With LAK, we obtain for trigonal SrSbAsO₆ (space group No. 149) (remark: doubtful) a hole eff. mass (directional harmonic avg.) of 4.155 m0.
Calculations on C (space group Fd-3m) (+2.4% uniaxial strain along [111]) with DFT-PBEsol yield an average volume per atom of 5.7 Å3/atom. Experiment gives unstrained C (Fd-3m) a volume of 5.67 Å³/atom (313 K, diffraction).
With DFT-r2SCAN, we obtain for hexagonal NaBrF₂ (space group No. 194) a calculated density of 3.235 g/cm³, a ⟨dNN⟩ of 2.088 angstrom, a lattice constant a of 3.765 angstrom, a c-axis lattice parameter of 11.78 angstrom and an average of the 6 shortest interatomic distances from the Na site of 2.374 angstrom.
With rMS-RPBEl, we obtain for PdSn (space group Pnma) a theoretical VBM–CBM gap of 0.00 eV. Measurements on it find a band gap of 0 eV (B31, a metal, no gap).
Calculations on cubic ordered ZnS₀.₂₅Se₀.₇₅ (space group No. 215) (under 6 GPa pressure) with Stillinger-Weber (force field) yield an average volume per atom of 20.7 Å3/atom.
With MACE-MPA-0 (machine-learned potential), we obtain for trigonal InSbTeO₆ (space group No. 149) (remark: without LO-TO splitting) a highest phonon wavenumber at q = 0 (without LO–TO splitting) of 637 cm-1.
With DFT-r2SCAN, we obtain for tetragonal iron diphosphide (space group No. 140) (remark: without LO-TO splitting) a highest phonon wavenumber at q = 0 (without LO–TO splitting) of 403 cm-1.
Calculations on cubic Ga₃Sn (space group No. 221) with DFT-r2SCAN (remark: doubtful) yield a near-Fermi-level density of states (DOS, window half-width ≈ 0.2 eV) of 0.348 states/eV per atom and a Fermi velocity averaged over the Fermi surface of 14.04 10⁵ m/s.
With DFT-PBEsol, we obtain for trigonal Zr₂O (space group No. 164) a bulk modulus K of 174 GPa.
Calculations on tetragonal AlBP₂ (space group No. 115) with r²SCAN0 yield an average volume per atom of 15.6 Å3/atom.
With DFT-PBEsol, we obtain for CaCu2SiS4 (space group I-42m) a bulk modulus K of 69 GPa.
Calculations on triclinic TaN₂F₄ (space group No. 2) (uniaxial strain ∥ [001]: +1.5%) with rVV10 yield a lattice constant a of 3.439 angstrom, a lattice constant b of 4.595 angstrom, a c-axis lattice parameter of 7.548 angstrom, a calculated density of 3.977 g/cm³, a ⟨dNN⟩ of 1.727 angstrom and a shortest center-to-vertex distance in the N coordination polyhedron of 1.104 angstrom.